Formula  Space group  Method  Magnetic moment [μB per atom]  lab value
LaN2  P-1  HSE06 hybrid DFT  0.00  -
LiNbO3-type NiTiO3  -  r²SCAN+U  0.00  NiTiO3 (R-3): saturation moment per atom 0.446 μB (in a saturating field, 1.5 K, pulsed-field magnetisation)
Zn(N3)2  P21/c  r²SCAN+rVV10  0.00  -
tetragonal ZrO2  -  PBE0  0.00  -